DFT results

AlAgTe2 (I-42d, no. 122) (+2.25% biaxial strain in the (001) plane, other dimensions held) was studied in DFT (LDA), where its calculated minimum direct band gap equals 0.677 eV. In experiments on unstrained AlAgTe2 (I-42d), the band gap is 2.35 eV.